rhombohedral Ga5ScN6 (R3, #146); r2SCAN meta-GGA; average volume per atom: 11.8 Å³/atom
rock-salt AgCl (Fm-3m); r2SCAN+D4; direction-averaged optical dielectric constant: 4.575; vs expt.: electronic permittivity 4